Calculated properties

| formula | space group | case | measured | theory | formation energy [eV per atom] |
|---|---|---|---|---|---|
| IrSCl3 | P21 | - | - | r2SCAN+rVV10 | -0.65 |
| PdAu | I4₁/amd | - | - | r²SCAN | -0.11 |
| stannous sulfide | P6₃mc | - | SnS (Pnma): formation enthalpy -100 kJ/mol (298 K) | optB86b-vdW | -0.44 |
| ordered In₀.₈Ga₀.₂P | P2₁ | - | - | r²SCAN | -0.40 |
| CuVCl₃ | R3̄c | - | - | r2SCAN+U | -1.15 |
| Ba4ZrTi3O12 | R3m | - | - | r2SCANh | -3.48 |
| HfMnIr₂ | P4/mmm | - | - | r²SCAN | -0.84 |
| lutetium sesquioxide | R3̄c | no spin | Lu2O3 (Ia-3): formation enthalpy -1878.2 kJ/mol (298.15 K) | PBE | -3.48 |
| manganese(II) diarsenate | C2 | - | - | PBE | -1.30 |
| dilithium carbonate | P3₁21 | - | Li2CO3 (C2/c): formation enthalpy -1200 kJ/mol (thermochemical compilation) | PBE0 | -1.96 |
| Pd₂V₃TeS₆ | P6̄2m | - | - | r²SCAN | -0.83 |
| Ca2Cl3 | P63mc | - | - | r2SCAN+rVV10 | -2.48 |
| K₂CaTa₂O₇ | I4/mmm | - | - | r²SCAN | -2.97 |
| strontium dichloride | P6₃mc | - | SrCl2 (Fm-3m): formation enthalpy -828.4 kJ/mol (298 K) | r2SCAN+rVV10 | -2.85 |
| LiPtAuZn | I4/mmm | - | - | r2SCAN+rVV10 | -0.53 |
| LiSrSeF | P4/nmm | - | - | HSE06 | -2.62 |
| BaGe2As2 | P42mc | - | - | r²SCAN | -0.62 |
| CdGa2GeAs4 | I-42m | - | - | r2SCAN+rVV10 | -0.28 |
| ScMn₂Pt₄Ga | Cmmm | - | - | PBE | -0.69 |
| CoMnS2 | P-3m1 | - | - | r2SCAN+rVV10 | -0.69 |
| Ag₅Fe₃Ga₂S₁₀ | Pm | - | - | r2SCAN+rVV10 | -0.48 |
| Ca₂PdBe₃ | P6₃/mmc | - | - | r²SCAN | -0.10 |
| BeP₂O₄F₄ | P4₁2₁2 | - | - | r2SCAN+rVV10 | -2.77 |
| Rh₂In₁₁ | Pm | - | - | r²SCAN | -0.20 |